Computed values

CaIrRuGe2 in I-4m2, #119 was studied in HISS+SOC, where its density of states within about 0.2 eV of the Fermi level equals 0.333 states/eV per atom. Within r2SCAN+D3(BJ), orthorhombic CuGeO3 in Pmma (+0.5% biaxial strain in the (001) plane) (remark: not the ground state) is found to have a volume of 12 Å³ per atom. In the lab, unstrained CuGeO3 (Pmma) shows a volume of 11.98 Å³/atom (diffraction). Within AM05+U, EuRuIrGe2 in F222 is found to have a net magnetic moment of 1.4 μB per atom. Within GGA-PBEsol, LuAsTe in P4/nmm, #129 (remark: without LO-TO splitting) is found to have a highest zone-center phonon frequency of 168 cm⁻¹. Within PET-OMat-S (machine-learned potential), Nb2VW in Fm-3m, #225 is found to have a volume of 17 Å³ per atom. CsSrBiBr6 in P312, #149 was studied in r2SCAN+D4, where its mean electron effective mass equals 1.13 electron masses. Within vdW-DF3-opt2, B2 PtAl in Pm-3m is found to have a volume of 15 Å³ per atom. Ti2MoNbRu4 in P4/mmm, #123 was studied in optPBE-vdW, where its formation energy equals -0.3 eV per atom. Zr6Al2GaC3 in C2/m, #12 was studied in BEEF-vdW, where its formation energy equals -0.7 eV per atom. Na2RuBr6 in R-3, #148 was studied in HSE (remark: doubtful: it includes the strain energy of another functional's geometry), where its formation energy equals -1.0 eV per atom. Within PET-OMat-S (machine-learned potential), B2 CoSi (ε_[001] = -0.5%, uniaxial) is found to have an energy relative to the unstrained cell of 0.008 meV/atom and a uniaxial stress, positive in tension of -0.115 GPa. Within MN15-L, VSeBr in P21/m, #11 (at 2 GPa) is found to have a largest spin moment on one atom of 2.167 μB.